Simulation summary

## L12 Ni3Al, pressure: 12 GPa
PBEsol results
volume: 10.3 Å³ per atom

## TiNiCuAl [P4mm]
PBE results
volume: 13.4 Å³ per atom

## alpha-quartz SiO2, uniaxial strain ε = +0.75% along [0001]
MACE-MPA-0 (machine-learned potential) results
volume: 13.4 Å³ per atom
expt.: unstrained SiO2 (P3221): volume 12.58 Å³/atom (298 K, diffraction)

## In2SSe2 [P3m1]
r2SCAN+D4 results
volume: 25.0 Å³ per atom

## SnGeSi2O8 [Pm], uniaxial strain ε = +1.6% along [001]
r2SCAN results
volume: 9.3 Å³ per atom

## Pb2FeTaO6 [P4/mmm], ε_biax = +1.6% in the (001) plane
r2SCAN results
remark: not the ground state; doubtful
volume: 13.1 Å³ per atom

## ordered Sn0.5Ge0.5 [I-4m2], ε_biax = +0.5% in the (110) plane
GFN1-xTB (tight binding) results
volume: 20.1 Å³ per atom

## NbMoS3 [P2_1/m]
PBE results
volume: 17.3 Å³ per atom

## Pb3S2Se [P-3m1], uniaxial strain ε = +0.75% along [11-20]
PBEsol results
volume: 26.6 Å³ per atom

## Nb3Co3Ge2Si [P-62m]
PBEsol results
volume: 13.6 Å³ per atom

## Sr2TiMnO6 [P4/mmm], P4/mmm-type order, 33% pairs of dissimilar atoms
MACE-MPA-0 (machine-learned potential) results
volume: 12.0 Å³ per atom

## CuAl4 [R-3m]
EAM (force field) results
volume: 15.7 Å³ per atom

## SnGe2SiO8 [Immm], uniaxial strain ε = +1.5% along [001]
rigid-ion Morse (force field) results
volume: 9.9 Å³ per atom

## Y3ScO6 [Cm]
MACE-MPA-0 (machine-learned potential) results
volume: 13.4 Å³ per atom

## GaBAsSb [R3m]
PBEsol results
volume: 19.5 Å³ per atom

## YScAl2O6 [P21/c], at 2.5 GPa
PET-OMAD-S+D3(BJ) (machine-learned potential) results
volume: 10.9 Å³ per atom

## Mo4S5Se3 [Pm], -0.8% biaxial strain in the (001) plane
PET-OMAD-S+D3(BJ) (machine-learned potential) results
volume: 17.0 Å³ per atom

## TlCN2 [P6_3/mmc]
PET-OMAD-S (machine-learned potential) results
volume: 16.5 Å³ per atom

## TaMoN2Cl2 [P-6m2]
PBE+D3(BJ) results
volume: 14.5 Å³ per atom

## SnGeSi [P3m1], +2.4% uniaxial strain along [0001]
GFN1-xTB (tight binding) results
volume: 26.4 Å³ per atom

## Ti2GaAl [Pmmm], +2% biaxial strain in the (001) plane
PET-OMAD-S (machine-learned potential) results
volume: 15.8 Å³ per atom

## ordered Ge0.5Si0.5O2 [C2], pressure: 3 GPa
PBEsol results
volume: 13.9 Å³ per atom

## tetragonal LaNbO4, ε_biax = -1.5% in the (001) plane
PBEsol results
volume: 13.6 Å³ per atom
expt.: unstrained LaNbO4 (C2/c): volume 13.95 Å³/atom (diffraction)

## CdMg2ZnS3Se [Cm], -2.4% biaxial strain in the (001) plane
LDA results
volume: 22.3 Å³ per atom

## SnSi5 [I-4m2]
GFN1-xTB (tight binding) results
volume: 23.4 Å³ per atom

## WMo2 [Fmmm], ε_biax = -2% in the (100) plane
rev-vdW-DF2 results
volume: 15.4 Å³ per atom

## ordered Hf0.125Ti0.875Si [Pmmm]
PBEsol results
volume: 14.5 Å³ per atom

## fluorite-type SrCl2 [Fm-3m]
PBE results
volume: 29.1 Å³ per atom
expt.: volume 28.23 Å³/atom (diffraction)

## ordered Cu3Sn0.5Ge0.5 [Pmm2], uniaxial strain ε = +1% along [001]
PBE results
volume: 13.9 Å³ per atom

## CoCuGeSi [Pmc2_1]
PBEsol results
volume: 12.9 Å³ per atom

## ordered SnS1.5Se0.5 [P3m1]
r2SCAN+D3(BJ) results
volume: 23.5 Å³ per atom

## ZnAl2GeN4 [Pm]
PET-OMat-S (machine-learned potential) results
volume: 11.2 Å³ per atom